Computed values

HfTiGe2 in Pmmn, orthorhombic by PBE => a-axis lattice constant 3.819 Å, unit-cell edge length b 7.553 Å, unit-cell edge length c 4.899 Å, density ρ 8.734 g/cm^3, mean NN distance 2.670 Å
Sc2InGaO6 in R3, +1.2% uniaxial strain along [11-20] by PBEsol => average transverse strain -0.401 %
Al2Ga3N5 in R3m by LDA => cell volume per atom 10.8 Å^3/atom
ZrPt3Se8 in P2/m, monoclinic by PBE+D3(BJ) => cell volume per atom 21.4 Å^3/atom
layered perovskite Sr2RuO4 in I4/mmm, -1% uniaxial strain along [100] by PET-OMat-S (machine-learned potential) => cell volume per atom 13.9 Å^3/atom; vs expt.: unstrained Sr2RuO4 (I4/mmm): volume 13.64 Å³/atom (diffraction)
CSi4 in C2/m, monoclinic by PBE => average distance from the C site to its 4 nearest neighbors 1.820 Å
SnGe3S4 in Pm, monoclinic, in the SnGe3Se4 lattice by LDA => calculated direct band gap 1.228 eV; vs expt.: Ge0.75Sn0.25S (Pnma): smallest direct gap 1.43 eV (nanostructure, diffuse reflectance)
BaPb3 in R-3m, rhombohedral by LDA => a-axis lattice constant 7.189 Å, unit-cell edge length c 25.19 Å, density ρ 10.06 g/cm^3, mean NN distance 3.331 Å, minimum distance from Ba to its nearest neighbors 3.551 Å, first-shell Ba bond distance (max.) 3.614 Å; vs expt.: a = 7.298, c = 25.765 Å (hR36), density 9.62 g/cm³ (Mg3In type, single crystal, X-ray density, single-crystal X-ray diffraction)
zinc-blende GaN in F-43m, at 4.5 GPa by GFN1-xTB (tight binding) (remark: without LO-TO splitting) => ω_max(Γ) 437 cm-1; vs expt.: GaN (F-43m) at ambient pressure: highest zone-centre phonon 552 cm⁻¹
2H-CuGaO2 in P63/mmc by PW91 => formation energy per atom -1.33 eV/atom
ScInN2 in C2/m, +2.4% uniaxial strain along [001] by PBE => cell volume per atom 12.5 Å^3/atom
Hg2AuBi in F-43m, cubic by WC => average DOS within approximately ±0.2 eV of the Fermi level 0.548 states/eV per atom, avg. Fermi velocity vF 7.667 10⁵ m/s
La2AlAs3 in P-6m2, hexagonal, P = 2 GPa by PBE => cell volume per atom 25.9 Å^3/atom
Sn4SSe7 in P3m1, trigonal by optB88-vdW => formation energy per atom -0.13 eV/atom
MgZn3O4 in P3m1, -2% biaxial strain in the (0001) plane by r2SCAN => a-axis lattice constant 3.186 Å, unit-cell edge length c 10.57 Å, density ρ 5.081 g/cm^3, mean NN distance 1.959 Å, minimum distance from Zn to its nearest neighbors 1.962 Å, first-shell Zn bond distance (max.) 1.972 Å
Ti3InC in Pm-3m, cubic, in the Sc3InC lattice by AM05 => average DOS within approximately ±0.2 eV of the Fermi level 0.882 states/eV per atom